| formula | symmetry | case | method | remark | result | experiment |
|---|---|---|---|---|---|---|
| alpha-Ti | P63/mmc | +2.4% biaxial strain in the (0001) plane | PBE | - | average volume per atom 18 Å³/atom | unstrained Ti (P63/mmc): volume = 17.64 Å³/atom (diffraction) |
| orthorhombic silver sulfide (Ag2S) | Cmcm | +1.2% (100) biaxial strain | PBE0 | - | calculated lowest direct band-gap energy E_dir 2.497 eV | unstrained Ag2S (monoclinic, P21/c): band gap = 1.0 eV |
| WMoO6 | P4cc | - | r2SCAN | - | cell parameter a 5.198 Å; c-axis length 8.034 Å; crystallographic density D_x 5.750 g cm⁻³; mean nearest-neighbour (NN) spacing 1.812 Å | - |
| GeSb2S4 | I-4m2 | - | PBE | - | enthalpy of formation -0.2 eV/atom | - |
| tetragonal Mg2Pb3As3 | P4mm | - | PBEsol | doubtful | density of states within about 0.2 eV of the Fermi energy 0.470 states/eV per atom | - |
| trigonal titanium dibromide (TiBr2) | P-3m1 | - | LDA | - | total magnetic moment per atom 0.0 μB/atom | - |
| orthorhombic Fe4Co3Ni | Pmm2 | -1% (010) biaxial strain | PBEsol | doubtful | E_strain 3.380 meV per atom | - |
| monoclinic ordered Ga0.75Al0.25As | Pm | +2% (001) biaxial strain | PBEsol | - | longest Ga–X distance (X = first-shell neighbor) 2.497 Å; lattice strain perpendicular to the (001) planes -0.838 % | - |
| rhombohedral sodium yttrium fluoride (NaYF4) | R-3m | under an applied pressure of 2.5 GPa | LDA | - | volume change -3.652 % | - |
| orthorhombic ordered Ti0.5Zr0.5Si2 | Amm2 | - | PBE | - | density of states within about 0.2 eV of the Fermi energy 0.225 states/eV per atom | - |
| tetragonal MoCu | P4/nmm | - | SCAN | - | density of states within about 0.2 eV of the Fermi energy 0.514 states/eV per atom; average band velocity magnitude at E_F 4.409 10⁵ m/s | - |
| NiCu3 | Pmm2 | - | PBEsol | doubtful | average band velocity magnitude at E_F 4.432 10⁵ m/s | - |
| lithium fluoride (LiF) | - | - | LDA | - | bulk modulus 87 GPa | bulk modulus = 67.1 GPa (NaCl structure, 298 K, adiabatic) |
| matlockite PbFCl | - | -1.5% (001) biaxial strain | HSE06 | - | calculated band gap 4.5 eV | unstrained PbFCl (P4/nmm): band gap = 5.2 eV (single crystal, reflection spectroscopy) |
| TiSnTe4 | - | sheet | PBE+SOC | - | calculated band gap 0.0 eV | - |
| orthorhombic ordered LiCl0.8Br0.2 | Immm | under an applied pressure of 10 GPa | PBE0@PBE | - | calculated lowest direct band-gap energy E_dir 8.286 eV | - |
| orthorhombic Nb2CuAl | Pmmm | +1% (001) biaxial strain | r2SCAN | doubtful | average band velocity magnitude at E_F 3.613 10⁵ m/s | - |
| trigonal CdZn3S2Se2 | P3m1 | -1.2% [1-100] uniaxial strain | PBE | - | calculated band gap 0.7 eV | - |
| rhombohedral PbCdTe2 | R-3m | - | PBE | - | average volume per atom 32 Å³/atom | - |
| monoclinic Li4SiCS6 | C2 | - | PBEsol | - | enthalpy of formation -0.7 eV/atom | - |
| hollandite-type RbRu4O8 | - | +3.6% (001) biaxial strain | PBE | - | density of states within about 0.4 eV of the Fermi energy 0.740 states/eV per atom | - |
| tetragonal titanium dioxide (TiO2) | P42/nmc | under an applied pressure of 6 GPa | r2SCAN | doubtful | H − H_fluorite -141.5 meV per atom | - |
| monoclinic Mg5Hg | P2/m | in the unit cell of Mg5Zn | PBEsol | - | density of states within about 0.4 eV of the Fermi energy 0.331 states/eV per atom | - |
| monoclinic Sb2SeTe2 | C2/m | - | PET-OMAD-S (machine-learned potential) | doubtful: it includes the strain energy of another functional's geometry | enthalpy of formation -0.1 eV/atom | - |
| Li4Cd2PbSn | R-3m | - | SevenNet-l3i5 (machine-learned potential) | - | C44 6.62 GPa | - |
| trigonal InAl2Bi3 | P3m1 | in the unit cell of InAl2Sb3 | PBEsol | doubtful: the k-mesh, or the interpolation on it, may be too coarse | modulus of rigidity (Hill average) 6.61 GPa; Young's modulus (Voigt–Reuss–Hill average) 19.13 GPa; C11 69.48 GPa; C12 67.33 GPa; ν_VRH 0.447 | - |
| orthorhombic TiWO4 | Cmmm | - | PET-MAD-S 1.6 (machine-learned potential) | without LO-TO splitting | highest-frequency Γ mode without LO–TO splitting 693 cm-1 | - |
| orthorhombic In2GaAlN4 | Pmm2 | - | HSE06 | - | calculated band gap 1.5 eV | - |
| AuIn5S8 | F-43m | - | PBEsol | - | average volume per atom 22 Å³/atom | - |
| CaFCl | P4/nmm | -0.75% biaxial strain in the (001) plane | PBE | - | calculated lowest direct band-gap energy E_dir 5.664 eV | - |
| B2 CoGa | Pm-3m | - | PBEsol | - | average volume per atom 12 Å³/atom | volume = 11.92 Å³/atom (diffraction) |
| trigonal Al2B4N5As | P3m1 | - | optB88-vdW | doubtful: the k-mesh, or the interpolation on it, may be too coarse | density of states within about 0.4 eV of the Fermi energy 0.160 states/eV per atom | - |